r2SCAN gives skippenite (Bi2Se2Te) (space group R-3m) (+3% biaxial strain in the (11-20) plane) a theoretical band gap of 1.08 eV. In the lab, unstrained Bi2Se2Te (alloy, R-3m) shows a band gap of 0.25 eV (ARPES at 10-80 K).
SevenNet-l3i5+D3(BJ) (machine-learned potential) gives rhombohedral Sr3Bi2S4Te2 (space group R-3m, no. 166) a formation energy of -1.40 eV/atom.
TM gives trigonal Ru7IrNi2 (space group P3m1, no. 156) a density of states within about 0.2 eV of the Fermi level of 0.943 states/eV per atom.
PBEsol+DMFT gives rhombohedral Ru2Sb3 (space group R-3c, no. 167) (on the lattice of Fe2Sb3) a largest lasting moment of a d shell in the paramagnet of 0.058 μB, a largest instantaneous moment of a d shell of 1.378 μB and a mass enhancement of the quasiparticles of 1.087.
vdW-DF-cx gives monoclinic SrO2 (space group C2/c, no. 15) (+0.75% shear strain between [010] and [001]) (remark: doubtful: the differences between the cells may be largely numerical noise or rounding) a mean electron effective mass of 1.17 m_e.
MACE-MPA-0 (machine-learned potential) gives tetragonal LaYTi2O6 (space group P4/mmm, no. 123) a formation energy of -3.24 eV/atom.
PBEsol+SOC gives trigonal LaNiO6I (space group P312, no. 149) a largest spin moment on one atom of 1.533 μB and a largest orbital moment on one atom, in size of 0.138 μB.
PET-MAD-S 1.6 (machine-learned potential) gives tetragonal Mg3Cu4Al (space group I4/mmm, no. 139) an elastic constant C44 of 75.89 GPa, a Poisson's ratio (Hill average) of 0.277, a longitudinal speed of sound in a polycrystal of 5.317 km/s, a transverse speed of sound in a polycrystal of 2.954 km/s and an elastic Debye temperature of 402.1 K.